With DFT (PBE), we obtain for the (100) surface of InAg3 in I4/mmm (4.2 Å film) a surface formation energy of 0.71 J/m².

With DFT (PBEsol), we obtain for an isolated sheet of Sb$_2$Se$_3$ an electron affinity of 4.92 eV.

With r2SCAN meta-GGA, we obtain for an isolated sheet of ordered Zr$_{0.75}$Ti$_{0.25}$S$_2$ an electron affinity of 5.52 eV.

With PET-OMat-S (machine-learned potential), we obtain for a v$_\text{Co}$ (q = 0) center in CoCuSn$_2$ in P$\bar{3}$m1 (pure-element reservoirs, 36-atom supercell) a defect formation enthalpy ΔH$_f$ of 0.31 eV.

Calculations on the (11-20) surface of Pb2SSe in R-3m (8.5 Å film) with DFT-LDA yield an ionisation energy of 4.86 eV.

With DFT (PBEsol), we obtain for an isolated sheet of BiAsSeTe$_2$ (remark: doubtful) an electron affinity of 4.78 eV.

Calculations on the (11$\bar{2}$0) face of ordered Ga$_{0.5}$Al$_{0.5}$As in P3m1 (thickness t = 6.0 Å) with HSE06@PBE yield an electron affinity of 4.31 eV.

With PBE+D3(BJ), we obtain for a P$_\text{S}$ center (site 2 of 3) in Hf$_2$ZrS$_6$ in P$\bar{3}$m1 (1 of 24 replaced) (remark: doubtful) a total spin magnetic moment of the cell of 0.096 Bohr magnetons and a largest single-site spin moment (m$_{max}$) of 0.015 Bohr magnetons.

Calculations on an In$_\text{Ga}$ (q = 0) center in ordered Ga$_{0.5}$In$_{0.5}$Sb in P3m1 (calculated in a cell of 36 atoms) with DFT-LDA yield a mean outward displacement of first-shell atoms from the defect site of 0.126 Å and a maximum host-atom displacement of 0.127 Å.

Calculations on a (100) slab of NiGe (around 8 angstroms thick, outermost germanium swapped out for aluminum) with DFT (PBE) yield an E$_{vac}$ − E$_F$ of 4.21 eV.

Calculations on the (11$\bar{2}$0) face of PtNiCuAl$_2$ in P3m1 (thickness t = 4.1 Å) with DFT (PBE) (remark: doubtful: it includes the strain energy of another functional's geometry) yield a surface formation energy of 1.55 J/m².

With HSE06@PBE, we obtain for the (001) face of tetragonal GeO$_2$ (thickness t = 4.3 Å) a calculated E$_{gap}$ of 2.14 eV. As measured, bulk GeO2 (rutile, P42/mnm) has a band gap of 4.68 eV (10 K, optical absorption).

With SevenNet-0 (machine-learned potential), we obtain for a v$_\text{In}$ (q = 0) center in AlIn$_2$GaO$_6$ in P$\bar{6}$m2 (pure-element reservoirs, 40-atom supercell) a defect formation enthalpy ΔH$_f$ of 7.63 eV.

Calculations on the (010) surface of beta-Ga2Se3 in Cc (12.0 Å film) with DFT (PBE) yield an ionisation energy of 5.45 eV.

Calculations on the (0001) face of SnO$_2$ in P3$_2$21 (thickness t = 10.6 Å) with optB88-vdW yield a surface formation energy of 1.03 J/m².

With DFT-LDA, we obtain for HfTaSe$_4$ in P$\bar{3}$m1 a DOS within ~0.4 eV of E$_F$ of 0.363 states/eV per atom.

With revPBE+D3, we obtain for the (11$\bar{2}$0) face of Cd$_3$SeTe$_2$ in P3m1 (thickness t = 4.6 Å) an electron affinity of 3.21 eV.

With DFT (PBEsol), we obtain for cubic ZnS a static dielectric constant ε$_0$ of 9.0. As measured, it has a static permittivity of 8.9 (300 K, oscillator fit to infrared reflectivity).

With r2SCAN meta-GGA, we obtain for ordered Sn$_{0.25}$Si$_{0.75}$ in P3m1 an E$_f$ of 0.15 eV atom⁻¹.

Calculations on layered hexagonal AlN in P63/mmc with DFT (PBE) yield a unit-cell parameter a of 3.312 Å and a unit-cell parameter c of 4.188 Å.

Calculations on an isolated sheet of ordered AlSe$_{0.5}$S$_{0.5}$ in P6$_3$mc (1-layer) with optB88-vdW (remark: doubtful) yield an electron affinity of 4.24 eV.

With optB86b-vdW, we obtain for the (10-10) surface of hcp Sr in P63/mmc (7.2 Å film) (remark: doubtful: it includes the strain energy of another functional's geometry) a surface formation energy of 0.42 J/m².

Calculations on an isolated sheet of gamma-GaSe in R3m (2 layers thick) with PET-OMAD-S+D3(BJ) (machine-learned potential) yield an energy of cleavage of 0.49 J/m².

Calculations on an Y$_\text{Zr}$ center in HfZr$_2$TiO$_8$ in P$\bar{4}$2m (1 of 4 replaced) with DFT (PBEsol) yield a calculated largest energy gap near the Fermi level of 3.406 eV and a calculated energy separation between the highest filled and lowest empty states of 0.000 eV.

Calculations on a Sb$_\text{S}$ center (next to 1 Mg and 3 Zn) in Mg$_2$Zn$_2$S$_3$Se in P3m1 (doped with 16.7% antimony, biaxially strained by +1.6% in the ordered crystal's own (0001) plane) with DFT-LDA (remark: doubtful) yield a total spin magnetic moment of the cell of 0.304 Bohr magnetons and a largest single-site spin moment (m$_{max}$) of 0.246 Bohr magnetons.

Calculations on W2MoSi6 in C222 with PW91 yield an E$_f$ of -0.29 eV atom⁻¹.

With PBE+D3(BJ), we obtain for a Hg$_\text{In}$ center in ordered In$_{0.5}$Ga$_{0.5}$S in R3m (1 of 7 replaced) a calculated largest energy gap near the Fermi level of 0.673 eV and a calculated energy separation between the highest filled and lowest empty states of 0.000 eV.

Calculations on the (11$\bar{2}$0) face of Ti$_2$NCl in P$\bar{6}$m2 (thickness t = 6.0 Å) with DFT-LDA yield an E$_{vac}$ − E$_F$ of 3.28 eV.

With SevenNet-0 (machine-learned potential), we obtain for the (001) surface of CrFeAs in P4/nmm (11.7 Å film) a surface formation energy of 0.93 J/m².

With DFT-LDA, we obtain for the (010) surface of NbAs2 in C2/m (6.8 Å film) an E$_{vac}$ − E$_F$ of 4.78 eV.

Calculations on the (100) face of In$_2$AlAs$_3$ in I$\bar{4}$m2 (thickness t = 8.5 Å) with HSE06@PBE yield a calculated E$_{gap}$ of 1.57 eV.

With DFT-LDA, we obtain for HfGeSi4N8 in R3m an ε$_∞$ (isotropic average) of 6.428 and a long-wavelength refractive index n$_∞$ averaged over polarisation directions of 2.535.